Simulation summary

* ZnZr4N3 [No. 194]: r2SCAN cell volume per atom 14.1 A^3/atom
* ordered Hf0.5Zr0.5N [No. 166]: r2SCAN ΔE_f -1.92 eV atom⁻¹
* Sr4Bi2O9 [No. 14]: r2SCAN bulk elastic modulus 105 GPa
* Ag2ScAlTe4 [No. 82]: r2SCAN+rVV10 ⟨V_Bader⟩(Ag) 25.3 Å³, ⟨V_Bader⟩(Sc) 13.9 Å³, ⟨V_Bader⟩(Al) 8.4 Å³, ⟨V_Bader⟩(Te) 45.4 Å³
* Mg2HfTiN4 [P2/m]: HSE06 computed direct band gap 1.56 eV, bandgap calculated with spin–orbit coupling (SOC) 1.54 eV, computed smallest direct gap including spin–orbit coupling (SOC) 1.54 eV
* ordered Mg0.5Hg0.5Se [No. 115]: r2SCAN+rVV10 splitting of the top two valence bands 0.00 eV
* PdAu6In2 [No. 12]: r2SCAN volume-normalized absorption cross section of a small nanosphere in water (400–700 nm) 24 μm²/μm³, volume-normalized absorption cross section of a small nanosphere in water (700–1350 nm) 2.7 μm²/μm³
* GaTe [No. 166]: r2SCAN+rVV10 shear modulus 17.4 GPa, Young's modulus E 42.7 GPa, Poisson ratio (ν) 0.23, density 5.39 g/cm3, hydrostatic bulk modulus 23.2 GPa, universal elastic anisotropy (A_U) 1.7; vs measured: GaTe (C2/m): bulk modulus 30 GPa (lattice constants under pressure); GaTe (monoclinic, C2/m): density 5.44 g/cm³
* Ca4BiS2 [No. 63]: HSE06 computed electronic band gap 0.66 eV
* Ca5InSi2 [I4/mcm]: r2SCAN bulk elastic modulus 38 GPa
* NaTe6 [C2/c]: r2SCAN+rVV10 5s-projected local density of states at the Fermi level per eV per tellurium atom 0.007, 5p-projected local density of states at the Fermi level per eV per tellurium atom 0.14
* LiIn(CN2)2 [No. 60]: r2SCAN Pugh's ratio B/G 2.82, longitudinal speed of sound 5.49 km s⁻¹, transverse speed of sound 2.69 km s⁻¹, average acoustic velocity 3.02 km s⁻¹, T_D 395 K, κ_L,min 1.2 W/m-K